Calculated properties

Within B3LYP, Cs in Im-3m is found to have a total magnetic moment per atom of 0.00 Bohr magnetons per atom. Within r2SCAN meta-GGA, TmPt$_{2}$ in Fd$\bar{3}$m is found to have an a-axis length of 7.585 Å. Experimentally, it has a = 7.556 Å (diffraction).